Calculated properties

Crystal & Symmetry & Case & Theory & Remark & Result & experiment \\
\hline
Ag$_{9}$ZnIn$_{2}$ & P4/mmm & - & DFT-r2SCAN & - & lattice constant a 4.192 Å; c-axis length 12.10 Å & - \\
fergusonite YNbO$_{4}$ & C2/c & Sr substitutional on Y, 1 in 8 & DFT-r2SCAN & - & lattice constant a 7.152 Å; lattice parameter b 11.06 Å; c-axis length 5.116 Å; ⟨d$_{NN}$⟩ (dopant site, 8-fold coordination) 2.503 Å; volume change per atom 1.771 % & - \\
In$_{2}$Al$_{4}$As$_{3}$Sb$_{3}$ & P1 & S substitutional on As (next to 3 Al and 1 In), 1 in 6 & DFT-r2SCAN & - & substitution energy 0.43 eV & - \\
Ca$_{2}$MgPt$_{4}$Si$_{3}$ & P$\bar{4}$m2 & Ni substitutional on Si (4-fold site), 1 in 12 & SG4 & - & electronic density of states near the Fermi level (within about 0.4 eV) 0.528 states/eV per atom & - \\
Sc$_{3}$Mo$_{4}$ (100) & I4/mmm & 7.9 Å film & BEEF-vdW & - & electronic density of states near the Fermi level (within about 0.2 eV) 1.573 states/eV per atom & - \\
BaAuGe & P63/mmc & neutral Ge vacancy, 24-atom cell & DFT-r2SCAN & - & average outward movement of the atoms coordinating the defect site 0.224 Å; maximum change in position of a host atom 0.224 Å & - \\
NaO & P63/mmc & (11-20) surface, 5.5 Å film & TASK & doubtful: the result may have an error that comes from the set-up or the analysis & calculated electronic band gap 2.81 eV & - \\
InGaS$_{2}$Se & Cm & As substitutional on S (next to 1 Ga and 2 In), 1 in 12 & DFT-HSE06 & - & calculated largest spacing between adjacent energy levels near the Fermi level 1.365 eV; calculated HOMO-LUMO gap 0.000 eV & - \\
Ag$_{2}$PdCoF$_{6}$ (110) & P$\bar{1}$ & 6.4 Å film & DFT-PBEsol & - & specific surface energy 0.60 J m-2 & - \\
Yb$_{3}$Co (100) & Pnma & 10.7 Å film & DFT-r2SCAN & - & workfunction 2.82 eV & - \\
In$_{2}$VO$_{5}$ (001) & Cmcm & 15.4 Å film & DFT-HSE06 & - & largest atomic spin magnetic moment 0.858 μB & - \\
Cs$_{2}$PbCl$_{2}$Br$_{2}$ & I4/mmm & - & PET-OMat-S (machine-learned potential) & - & Hill-averaged shear modulus G$_{H}$ 6.61 GPa; VRH-averaged elastic modulus E 17.21 GPa; C11 35.28 GPa; C12 5.70 GPa; C13 5.60 GPa; C33 26.66 GPa & - \\
Cs2Tl3Cl5 & C2/m & (100) surface, 6.7 Å film & PET-OMat-S (machine-learned potential) & - & specific surface energy 0.16 J m-2 & - \\
Cs$_{6}$RbKAu$_{4}$P$_{4}$ & Cm & - & DFT-r2SCAN & - & hole effective mass (harmonic mean over directions) 1.129 m_e; mixing enthalpy with respect to Pm Cs$_{3}$KAu$_{2}$P$_{2}$ and Pm Cs$_{3}$RbAu$_{2}$P$_{2}$ -0.263 meV/atom & - \\
Ti$_{4}$Ru$_{2}$NiAl$_{9}$ & P4mm & neutral Ti-site vacancy (site 4 of 4), 32-atom cell, from the pure elements & DFT-HSE06 & doubtful: it includes the strain energy of another functional's geometry & formation energy E$_{f}$ 1.66 eV & - \\
ZrTaV2Ge2 & P4mm & Ti substituting for Zr, 1 in 4 & rev-vdW-DF2 & - & electronic density of states near the Fermi level (within about 0.4 eV) 0.507 states/eV per atom & - \\
BaSbAs (010) & P2$_{1}$/m & 10.7 Å film & HISS & - & workfunction 3.35 eV & - \\
MgC$_{2}$ (110) & P4$_{2}$/mnm & 11.1 Å film & r2SCAN+rVV10 & - & ionization potential 6.58 eV & - \\
CdI2-type HfSe$_{2}$ & - & - & rVV10 & - & calculated largest spacing between adjacent energy levels near the Fermi level 0.428 eV; calculated HOMO-LUMO gap 0.428 eV & band gap = 1.31 eV (20 K, transmittance and thermoreflectance) \\
ordered Hf$_{0.5}$Ti$_{0.5}$Br$_{3}$ & P$\bar{3}$1m & neutral Br-site vacancy, 24-atom cell, from the pure elements & MACE-MPA-0 (machine-learned potential) & doubtful: it includes the strain energy of another functional's geometry & formation energy E$_{f}$ 3.13 eV & - \\
Ni$_{3}$In & Pm$\bar{3}$m & - & HISS & - & calculated electronic band gap 0.00 eV & Ni3In (P63/mmc): band gap = 0 eV (a metal, no gap) \\
InCr$_{4}$CoSe$_{8}$ & F$\bar{4}$3m & neutral Cu interstitial, 28-atom cell & DFT-r2SCAN & - & electronic density of states near the Fermi level (within about 0.4 eV) 0.256 states/eV per atom; electron spin polarization in an energy window around E$_{F}$ 86.37 %; total magnetic moment per cell 20.79 μB; largest atomic spin magnetic moment 3.261 μB & - \\
LiCeCu$_{2}$P$_{2}$ & - & (11$\bar{2}$0)-oriented film, about 8 Å thick & DFT-PBEsol & - & electron spin polarization in an energy window around E$_{F}$ 85.15 %; largest atomic spin magnetic moment 0.880 μB & - \\
Ge$_{3}$N$_{4}$ & - & (0001)-oriented film, about 8 Å thick & DFT-PBEsol & - & lattice constant a 8.094 Å; average nearest-neighbor distance 1.812 Å; vertical height h between the lowest and highest atoms 6.902 Å & - \\